Q: What does r2SCAN+SOC give for Bi1 Ca2 Mg1 N1 in P4/mmm?
A: The computed band gap E_g is 0.00 eV.

Task: estimate the optPBE-vdW result for Be2 Cl5 Cs1 in C2.
Answer: formation energy -1.86 eV per atom

Task: estimate the PET-OMAD-S (machine-learned potential) result for Mo1 Ni1 Si2 in P4/nmm.
Answer: incompressibility 197 GPa

Task: estimate the HSE12 result for As1 Ga3 N2 in Imm2 (remark: doubtful).
Answer: computed band gap E_g 0.35 eV

Task: estimate the r2SCAN result for Cu2 Fe1 In1 Se4 in I-42m.
Answer: frequency of the lowest Γ-point optical mode (negative values denote imaginary frequencies) 61.78 cm^-1

Task: estimate the WC result for Cl1 Cs1 O3 in R3m.
Answer: volume per atom 18.8 A^3/atom
In the lab, it shows a volume of 19.67 Å³/atom (298 K, diffraction).

Q: What does r2SCAN give for ordered Cd0.8Zn0.2S in R3m?
A: The formation energy is -0.84 eV per atom.

Q: What does PET-OMAD-S (machine-learned potential) give for MoSi2-type Ti2Pd in I4/mmm?
A: The frequency of the lowest Γ-point optical mode (negative values denote imaginary frequencies) is 157.1 cm^-1.

Q: What does r2SCAN+rVV10 give for As4 In5 N1 in Imm2?
A: The computed band gap E_g is 0.00 eV.

Q: What does r2SCAN+SOC give for Al1 O4 W1 in Cmmm?
A: The D(E) averaged from about 0.2 eV below to about 0.2 eV above E_F is 0.170 states/eV per atom.

Task: estimate the SOGGA result for Br1 H3 Sr2 in P-3m1.
Answer: frequency of the lowest Γ-point optical mode (negative values denote imaginary frequencies) 94.04 cm^-1, average high-frequency dielectric constant 4.667 and n_avg (long-wavelength limit, mean over directions) 2.160

Q: What does HSE06 give for In2 Sn1 in C2/m (remark: doubtful: it relaxed to a cell whose proportions differ from the given one's by over 8%)?
A: The volume per atom is 26.8 A^3/atom.

Q: What does r2SCANh give for Cs2 Pd1 S2 in Immm?
A: The computed band gap E_g is 2.02 eV.

Q: What does r2SCAN give for As1 Cu1 O4 Pb1 in P-1 (+0.75% biaxial strain in the (001) plane) (remark: doubtful: a label or description may not fit the structure that was computed)?
A: The ε(0) is 13.1.

Q: What does r2SCAN give for Cl3 K2 Tl1 in Immm (+1.5% biaxial strain in the (100) plane)?
A: The frequency of the lowest Γ-point optical mode (negative values denote imaginary frequencies) is 45.11 cm^-1.

Task: estimate the HSE06 result for Co1 Sn2 in I4/mcm (+3% uniaxial strain along [110]).
Answer: frequency of the lowest Γ-point optical mode (negative values denote imaginary frequencies) 96.51 cm^-1

Task: estimate the PBEsol result for Be1 Cd3 S2 Te2 in R3m.
Answer: elastic stiffness c44 14.44 GPa, ν_H 0.347, v_L (polycrystal) 3.831 km/s, polycrystalline transverse sound velocity 1.853 km/s and elastic Debye temperature θ_D 208.9 K

Q: What does SCAN give for Au1 Cu5 in P-62m (remark: doubtful: it includes the strain energy of another functional's geometry)?
A: The formation energy is -0.02 eV per atom.

Q: What does HSE06 give for ordered AlSb0.4As0.6 in Cm?
A: The computed minimum direct band gap is 1.859 eV.

Q: What does HSE06 give for Ca1 Mg1 Te2 in Cmcm?
A: The calculated density is 4.136 g/cm³, the average nearest-neighbor distance ⟨d_NN⟩ is 2.868 Å, the a-axis lattice constant is 4.598 Å, the lattice parameter b is 17.84 Å, the unit-cell edge length c is 6.255 Å and the Te-site bond distance averaged over the first neighbor shell is 3.074 Å.

Task: estimate the PBEsol result for Al6 Lu2 Pd1 in P-3m1.
Answer: formation energy -0.51 eV per atom

Task: estimate the HSE06 result for Ge1 Ta1 Y1 in P4/nmm.
Answer: formation energy -0.71 eV per atom

Task: estimate the r2SCAN+SOC result for Ga2 N2 V5 Zr1 in Amm2.
Answer: D(E) averaged from about 0.2 eV below to about 0.2 eV above E_F 0.748 states/eV per atom

Q: What does r2SCAN give for Al1 Ga1 La6 Tl4 in C2/m?
A: The average distance from Ga to its 8 nearest neighbors is 3.348 Å and the average distance from Al to its 8 nearest neighbors is 3.398 Å.

Task: estimate the BEEF-vdW result for Ir2 Mn1 in Cmmm (+1.2% uniaxial strain along [010]).
Answer: computed band gap E_g 0.00 eV

Q: What does HSE06 give for MgZnIn4O8 in F-43m (-0.75% uniaxial strain along [111])?
A: The computed minimum direct band gap is 3.257 eV.

Task: estimate the HSE06 result for F2 I1 Rb1 in P63/mmc.
Answer: computed band gap E_g 3.44 eV

Q: What does AM05 give for Br5 Cs2 Mo1 O1 in I4mm (-3% biaxial strain in the (001) plane)?
A: The volume per atom is 33.4 A^3/atom.

Task: estimate the PBEsol result for AlSb in F-43m (at 3 GPa).
Answer: volume per atom 27.9 A^3/atom
As measured, AlSb (F-43m) at ambient pressure has a volume of 28.86 Å³/atom (diffraction).

Q: What does r2SCAN give for Al3 Ni1 Ru2 in P-3m1 (+4.5% biaxial strain in the (0001) plane) (remark: without LO-TO splitting)?
A: The ω_max(Γ) is 381 cm^-1.

Task: estimate the r2SCAN result for Cl4 K1 Mg1 Rb1 in I4mm (remark: without LO-TO splitting).
Answer: ω_max(Γ) 291 cm^-1

Task: estimate the PET-MAD-S 1.6 (machine-learned potential) result for ordered In0.8Ga0.2Sb in I-4.
Answer: incompressibility 44 GPa